Li2Nd2Ge3 (Cmcm): calculated and measured properties

Volume. Calculations give 20.57 Å³/atom with r2SCAN meta-GGA. Experiment gives 20.30 Å³/atom (200 K, diffraction).